Calculated properties

* rhombohedral lead uranate (PbUO4) (space group R-3m, rhombohedral): r2SCAN volume 14.1 Å³ per atom
* CaLa2Pt2 (space group Cmmm): r2SCAN+rVV10 volume 28.4 Å³ per atom
* rhombohedral thulium(III) sulfide (Tm2S3) (space group R-3c, rhombohedral): r2SCAN volume 24.1 Å³ per atom [measured: volume 24.11 Å³/atom (diffraction)]
* rhombohedral KCuSc2Te4 (space group R3m, rhombohedral): r2SCAN+rVV10 volume 28.9 Å³ per atom
* cubic NpAl2 (space group Fd-3m, cubic): r2SCAN volume 20.2 Å³ per atom
* SrSnN2 (space group R-3m): r2SCAN volume 14.4 Å³ per atom
* normal spinel magnesium aluminate: r2SCAN+rVV10 volume 9.4 Å³ per atom [measured: volume 9.87 Å³/atom (diffraction)]
* cubic BaSbO3 (space group Fm-3m, cubic): r2SCAN volume 15.3 Å³ per atom
* rhombohedral AgTi2TaS6 (space group R-3, rhombohedral): r2SCAN volume 19.7 Å³ per atom
* orthorhombic NbRhSb (space group Pnma, orthorhombic): PBEsol volume 17.4 Å³ per atom
* rhombohedral Sr3Ca3(BO3)4 (space group R32, rhombohedral): r2SCAN volume 12.6 Å³ per atom
* cubic Tl2TeCl6 (space group Fm-3m, cubic): r2SCAN+rVV10 volume 27.8 Å³ per atom [measured: volume 28.68 Å³/atom (diffraction)]
* EuPt2Si2 (space group P4/nmm): r2SCAN volume 17.8 Å³ per atom
* hexagonal RaPd3 (space group P-62m, hexagonal): r2SCAN volume 25.8 Å³ per atom
* tetragonal NpGe3 (space group P4/mmm, tetragonal): r2SCAN volume 19.2 Å³ per atom
* Pt2AuGa (space group P2/m): r2SCAN volume 15.6 Å³ per atom
* Ti5Sn3C3 (space group P3m1): r2SCAN volume 15.3 Å³ per atom
* monoclinic NaBH3 (space group C2/c, monoclinic): r2SCAN volume 9.5 Å³ per atom
* monoclinic Th2Ir4B4C2H (space group C2, monoclinic), nonmagnetic calculation: r2SCAN volume 12.2 Å³ per atom
* ThRuSi (space group P4/nmm): r2SCAN volume 20.6 Å³ per atom
* hexagonal Pb5V3O12Cl (space group P6_3/m, hexagonal): r2SCAN+rVV10 volume 15.9 Å³ per atom [measured: volume 15.98 Å³/atom (diffraction)]
* cubic CaScAg2 (space group Fm-3m, cubic): PBE volume 22.6 Å³ per atom
* Nb3Sb4Te3 (space group Im-3m): r2SCAN volume 24.2 Å³ per atom
* hexagonal TbMgPt (space group P-62m, hexagonal): r2SCAN volume 21.2 Å³ per atom
* monoclinic Pb2CdO2Cl2 (space group C2/m, monoclinic): r2SCAN+rVV10 volume 21.4 Å³ per atom
* rhombohedral neptunium trioxide (NpO3) (space group R-3c, rhombohedral): r2SCAN volume 16.9 Å³ per atom
* Cs2PdCl4 (space group I4/mmm): r2SCAN+rVV10 volume 36.0 Å³ per atom [measured: Cs2PdCl4 (P4/mmm): volume 36.76 Å³/atom (diffraction)]
* orthorhombic Li2BaSrSb2 (space group Pmn2_1, orthorhombic): r2SCAN+rVV10 volume 28.9 Å³ per atom
* hexagonal KZnSb (space group P6_3/mmc, hexagonal): PBE volume 32.4 Å³ per atom [measured: volume 31.24 Å³/atom (diffraction)]
* cubic Tl2Ta2O7 (space group Fd-3m, cubic): r2SCAN volume 13.6 Å³ per atom
* B2 HfCo: r2SCAN volume 15.9 Å³ per atom [measured: volume 15.84 Å³/atom (diffraction)]
* B2 MgHg: PBE volume 21.5 Å³ per atom [measured: volume 20.35 Å³/atom (diffraction)]